Calculated properties

According to r2SCAN, ordered Zr₁.₅Ti₀.₅PSe₂ (space group No. 6) has a density of states N(E) averaged over approximately EF ± 0.4 eV of 0.346 states/eV per atom.
At the r2SCAN level, AgZnGaSe3 (space group Cm) shows a lowest optical phonon frequency at Γ (imaginary shown as negative) of 34.95 cm⁻¹.
At the GAM level, Cs₂Sn₂O₃ (space group No. 166) shows an enthalpy of formation of -1.32 eV atom⁻¹.
At the r2SCAN level, NbReMo₂Se₈ (space group No. 25) ((010) plane strained biaxially by +3%, remaining dimensions unchanged) shows a calculated energy gap of 0.00 eV.
According to HSE06, RbFeSe₂ (space group No. 15) has a unit-cell parameter a of 7.641 Å, a lattice parameter b of 12.33 Å, a lattice constant c of 5.825 Å, a density ρ of 3.925 g/cm3, a mean nearest-neighbor separation of 2.693 Å and a β (conventional cell) of 112.6 deg. Experimentally, it has a = 7.476, b = 12.1, c = 5.666 Å (295 K, powder X-ray diffraction, on the paper's own axes).
According to r2SCAN, Hf₂N₂S (space group No. 164) (remark: without LO-TO splitting) has a maximum zone-center phonon frequency (no LO-TO splitting) of 628 cm⁻¹.
At the r2SCAN level, MgCd3Te4 (space group Pmm2) (remark: without LO-TO splitting) shows a maximum zone-center phonon frequency (no LO-TO splitting) of 252 cm⁻¹.
According to PET-OMat-S (machine-learned potential), BaCa₂SeO₆ (space group No. 148) ((0001)-plane biaxial strain: +2%) has a lowest optical phonon frequency at Γ (imaginary shown as negative) of 71.59 cm⁻¹.
According to WC, TaNb₂Ga (space group No. 123) has an enthalpy of formation of -0.22 eV atom⁻¹.
At the SevenNet-0 (machine-learned potential) level, Pd₃Pt₃GeSi₂ (space group No. 174) shows a C44 of 21.94 GPa, a Poisson's ratio (Hill) of 0.434, a vL (polycrystal) of 4.006 km/s, a shear sound speed (polycrystalline) of 1.368 km/s and a Debye characteristic temperature from elastic data of 187.2 K.
According to PET-OMat-S (machine-learned potential), ordered ZnS₀.₆Se₀.₂Te₀.₂ (space group No. 160) ((101̄0)-plane biaxial strain: +3%) has a lowest optical phonon frequency at Γ (imaginary shown as negative) of 34.91 cm⁻¹.
At the PBEsol+DMFT level, Co₂AlSi (space group No. 123) shows a largest long-lived d-shell local moment in the paramagnetic state of 0.300 Bohr magnetons, a maximum short-time (τ = 0) d-shell moment of 1.321 Bohr magnetons and an effective mass enhancement of 1.582.
According to PBEsol+SOC, YRh₃B₂ (space group No. 191) has a density of states N(E) averaged over approximately EF ± 0.2 eV of 0.393 states/eV per atom.
At the r2SCAN level, ordered Ga₀.₄Al₀.₆P (space group No. 119) shows a density ρ of 3.049 g/cm3, a mean nearest-neighbor separation of 2.367 Å, a unit-cell parameter a of 3.868 Å, a lattice constant c of 27.33 Å and a mean distance d_avg of the 4 nearest atoms from the P site of 2.368 Å.
According to PET-OMat-S+D3(BJ) (machine-learned potential), ordered Ga₀.₂₅Al₀.₇₅Sb₀.₂₅As₀.₇₅ (space group No. 156) has an atomic volume of 24.3 Å3/atom.
According to MS1, Zr₂N₂O (space group No. 139) (remark: doubtful) has an electron effective mass m* of 0.36 m_0.